Formula  Symmetry  System  measured  Theory  Remark  Result
triclinic Na2Y14RhO14I14Br5  No. 2  Ca substituting for Y (CaY)  -  r2SCAN, against HSE06's band edges  -  defect's acceptor level, above the valence-band top 0.46 eV; defect's deepest level, from the nearer band edge 0.46 eV; peak energy of the acceptor's emission 1.34 eV; defect's classical barrier to capture 1.51 eV
triclinic Sn7Nb12O44  No. 2  -  -  DFT (r2SCAN)  -  shear modulus 72 GPa; Young's modulus 185 GPa
tetragonal Na2TeO2F4  No. 136  -  -  r2SCAN+rVV10  -  bulk modulus 45 GPa
BiScS2  C2/c  neutral Bi vacancy  -  r2SCAN+rVV10  -  change of the net moment by a vacancy 0.00 μB
tetragonal Mg8Hg23RhSe32  No. 111  -  -  r2SCAN+rVV10  -  density 6.88 g/cm³; energy above competing phases 67 meV/atom; cohesive energy 2.44 eV/atom; states at Fermi level 0.00 per eV per atom
orthorhombic CsCu2TaS4  No. 40  -  -  hybrid DFT (HSE06)  -  calculated least direct gap 3.22 eV; calculated band gap with spin-orbit coupling 3.13 eV
triclinic MnSn2V8WO28  No. 2  -  -  hybrid DFT (HSE06)  -  calculated least direct gap 1.31 eV
Ta3P  I-42m  (001) surface  -  r2SCAN+rVV10  -  surface energy 2.81 J/m²
tetragonal Pd2Cu9Au2Zn3Sb2  No. 139  -  -  DFT (r2SCAN)  -  net moment 0.00 μB per atom
orthorhombic Y12Co35GaB24  No. 65  -  -  DFT (r2SCAN)  the magnetic order is undecided  largest atomic moment 0.71 μB; magnetisation 0.05 T; size of the spin polarisation at Fermi level 1 %
tetragonal NaIrSi  No. 129  -  -  DFT (r2SCAN)  -  mean surface energy of the equilibrium shape 0.62 J/m²; share of the equilibrium shape on its main form of face 69 %; flatness of the equilibrium shape 4.46; elongation of the equilibrium shape 1; sphericity of the equilibrium shape 0.65; formation energy of a 5 nm particle -0.425 eV per atom
Pd5Pb3  Pmmn  -  -  DFT (r2SCAN)  -  net moment 0.00 μB per atom
RbCa2Th2Ti4VO16  P21/c  -  -  DFT (r2SCAN)  -  bulk modulus 114 GPa
Ac3FeAl2O9  P-3m1  -  -  r2SCAN+U  -  calculated least direct gap 2.63 eV
rhombohedral Fe3NiSi4  No. 146  -  -  DFT (r2SCAN)  -  calculated band gap 0.00 eV
tetragonal SrCaF4  No. 123  -  -  hybrid DFT (HSE06)  -  calculated band gap 9.06 eV
matlockite-type bismuth oxyiodide  -  -  volume = 24.34 Å³/atom (295 K, diffraction)  r2SCAN+rVV10  -  volume 24.5 Å³ per atom
triclinic Mg12Be12Al3Si22P47  No. 1  -  -  LAK  -  volume 19.1 Å³ per atom
tetragonal Ca3Ag8PdV16O48  No. 75  -  -  r2SCANh  -  calculated band gap 2.47 eV
cubic Y3Al  No. 221  -  -  DFT (r2SCAN)  -  density 4.43 g/cm³; energy above competing phases 64 meV/atom; cohesive energy 4.18 eV/atom; states at Fermi level 0.79 per eV per atom
hexagonal Ba3Bi2MgO9  No. 194  -  -  DFT (r2SCAN)  -  net moment 0.00 μB per atom
cubic In4GeS8  No. 216  -  -  DFT (r2SCAN)  -  energy of formation -0.56 eV per atom
orthorhombic polytetrafluoroethylene (CF2)  No. 62  -  -  r2SCAN+rVV10  -  volume 10.2 Å³ per atom
MAX-phase Ti2GaC (10-11) surface  -  -  -  DFT (r2SCAN)  -  surface energy 2.22 J/m²
hexagonal RbSc12In11Ta4Se36  No. 187  -  -  r2SCAN+rVV10  -  share of the equilibrium shape on its main form of face 67 %; flatness of the equilibrium shape 5; elongation of the equilibrium shape 1; sphericity of the equilibrium shape 0.63; formation energy of a 5 nm particle -1.162 eV per atom
trigonal ThPo2  No. 164  -  -  r2SCAN+U+rVV10  -  energy of formation -1.02 eV per atom
tetragonal Tl4TiO4  No. 82  -  -  r2SCAN+rVV10  -  bulk modulus 31 GPa
orthorhombic TaNb4C5 (105) surface  No. 71  -  -  the study of adsorption in HSE06 (starting from r2SCAN's structures)  -  adsorption energy of H by HSE06 0.06 eV
orthorhombic Cs2NdCl5  No. 62  -  -  r2SCAN+rVV10  4f levels left out  calculated band gap 5.04 eV
BiGaO3  P4mm  -  -  r2SCAN+D4  -  density 8.57 g/cm³; energy above competing phases 27 meV/atom
cubic Li2Fe3Ir8Al3  No. 221  -  -  DFT (r2SCAN)  -  net moment 0.77 μB per atom
rhombohedral Ni3CuAlSi3  No. 146  -  -  DFT (r2SCAN)  -  shear modulus 26 GPa; Young's modulus 75 GPa